Calculated properties

Calculations on rhombohedral BN (R3m) with hybrid DFT (HSE06) yield a calculated direct gap Eg^dir of 6.12 eV and a D_calc of 1.89 g/cm^3. Experimentally, BN (hexagonal (h-BN), P63/mmc) has a smallest direct gap of 6.45 eV (film, doped, 300 K, photocurrent excitation spectroscopy). Experimentally, BN (phase not stated) has a density of 2.3 g/cm³ (pyrolytic).

With hybrid DFT (HSE06), we obtain for rhombohedral TlCrS2 (thallium chromium sulfide) (R-3m) a calculated direct gap Eg^dir of 1.69 eV.

Calculations on tetragonal ordered Mg0.5Zn0.5O (I4_1/amd) with hybrid DFT (HSE06) yield a calculated direct gap Eg^dir of 4.89 eV. In experiments on Mg0.5Zn0.5O (alloy, P63mc), the band gap is 4.5 eV (film).

Calculations on Ruddlesden–Popper Cs2SnI2Cl2 (I4/mmm) with hybrid DFT (HSE06) yield a calculated direct gap Eg^dir of 2.02 eV and a calculated electronic band gap Eg with SOC included of 1.84 eV. When it is measured, the optical gap is 2.62 eV and the optical gap is 2.62 eV (powder, diffuse reflectance).

Calculations on monoclinic ZrBr4 (zirconium bromide) (P2/c) with hybrid DFT (HSE06) yield a calculated direct gap Eg^dir of 3.83 eV.

With hybrid DFT (HSE06), we obtain for Tl2HgS2 (Pbam) a calculated direct gap Eg^dir of 1.42 eV.

With hybrid DFT (HSE06), we obtain for delafossite CuAlO2 (R-3m) a calculated direct gap Eg^dir of 3.98 eV.

With hybrid DFT (HSE06), we obtain for rhombohedral NaBiTi2O6 (sodium bismuth titanium oxide) (R32) a calculated direct gap Eg^dir of 3.26 eV and a D_calc of 6.25 g/cm^3. Measurements on Bi0.5Na0.5TiO3 (rhombohedral perovskite, R3c) find a band gap of 3.3 eV. Measurements on Na0.5Bi0.5TiO3 (alloy, rhombohedral perovskite, R3c) find a density of 6.01 g/cm³ (ceramic, X-ray density, powder XRD Rietveld).

Calculations on trigonal Al2TeO6 (P-31m) with hybrid DFT (HSE06) yield a calculated direct gap Eg^dir of 3.67 eV.

With hybrid DFT (HSE06), we obtain for hexagonal Y2O2S (P-3m1) a calculated direct gap Eg^dir of 4.44 eV.

With HSE06+D3, we obtain for monoclinic ordered Sn0.5Ge0.5I2 (P2_1) a calculated direct gap Eg^dir of 1.67 eV, a calculated electronic band gap Eg with SOC included of 1.51 eV, a D_calc of 5.18 g/cm^3 and a formation energy ΔEcp relative to the most competing phases of 45 meV/atom.

With hybrid DFT (HSE06), we obtain for rhombohedral Ag3TeCl (R3) a calculated direct gap Eg^dir of 1.82 eV.

With hybrid DFT (HSE06), we obtain for orthorhombic Ba2NiTiO5 (barium nickel titanium oxide) (Pmmm) a calculated direct gap Eg^dir of 2.67 eV.

Calculations on monoclinic CrBr2 (chromium bromide) (C2/m) with hybrid DFT (HSE06) yield a calculated direct gap Eg^dir of 2.93 eV.

Calculations on orthorhombic Ca2SiC2 (Ibam) with hybrid DFT (HSE06) yield a calculated direct gap Eg^dir of 1.11 eV.

Calculations on orthorhombic Na2AuP (sodium gold phosphide) (Cmcm) with hybrid DFT (HSE06) yield a calculated direct gap Eg^dir of 0.81 eV, a D_calc of 5.25 g/cm^3 and a formation energy ΔEcp relative to the most competing phases of 7 meV/atom.

Calculations on tetragonal NaOH (P4/nmm) with hybrid DFT (HSE06) yield a calculated direct gap Eg^dir of 4.99 eV.

Calculations on zavaritskite (BiOF) (P4/nmm) with r2SCAN+rVV10 yield a calculated direct gap Eg^dir of 3.77 eV. When it is measured, the band gap is 3.4 eV.

Calculations on MgZrN2 (R-3m) with hybrid DFT (HSE06) yield a calculated direct gap Eg^dir of 3.18 eV.

With r2SCAN+rVV10, we obtain for Ba2BiInS5 (Cmc21) a calculated direct gap Eg^dir of 2.22 eV.

Calculations on rhombohedral BiInSe3 (bismuth indium selenide) (R3m) with HSE06+D3 yield a calculated direct gap Eg^dir of 1.65 eV, a D_calc of 6.63 g/cm^3 and a formation energy ΔEcp relative to the most competing phases of 41 meV/atom.

Calculations on orthorhombic Na2Se3 (sodium selenide) (Cmc2_1) with hybrid DFT (HSE06) yield a calculated direct gap Eg^dir of 1.44 eV.

With HSE06+D3, we obtain for rhombohedral Li6NI3 (R-3) a calculated direct gap Eg^dir of 3.96 eV, a D_calc of 3.70 g/cm^3 and a formation energy ΔEcp relative to the most competing phases of 36 meV/atom.

Calculations on tetragonal SnTaNF4 (P4) with hybrid DFT (HSE06) yield a calculated direct gap Eg^dir of 3.07 eV.

Calculations on orthorhombic ZnSiN2 (Pmc2_1) with hybrid DFT (HSE06) yield a calculated direct gap Eg^dir of 4.23 eV, a D_calc of 4.91 g/cm^3 and a formation energy ΔEcp relative to the most competing phases of 55 meV/atom.

Calculations on tetragonal TiOF2 (P4mm) with hybrid DFT (HSE06) yield a calculated direct gap Eg^dir of 4.95 eV.

With DFT (LDA), we obtain for hexagonal LiSrSb (lithium strontium antimonide) (P-6m2) a calculated direct gap Eg^dir of 0.89 eV.

With hybrid DFT (HSE06), we obtain for rhombohedral AgNbCl6 (silver niobium chloride) (R3) a calculated direct gap Eg^dir of 2.68 eV.

Calculations on trigonal Ge5H2I2 (P-3m1) with r2SCAN+D4 yield a calculated direct gap Eg^dir of 0.80 eV.

Calculations on trigonal Cd5Zr2S4Cl10 (P-3m1) with HSE06+D3 yield a calculated direct gap Eg^dir of 2.65 eV, a D_calc of 4.12 g/cm^3 and a formation energy ΔEcp relative to the most competing phases of 23 meV/atom.

With hybrid DFT (HSE06), we obtain for CdF2·2H2O (C2/m) a calculated direct gap Eg^dir of 6.07 eV.

With hybrid DFT (HSE06), we obtain for triclinic Zn2Ga2Te3Cl4 (P1) a calculated direct gap Eg^dir of 3.57 eV.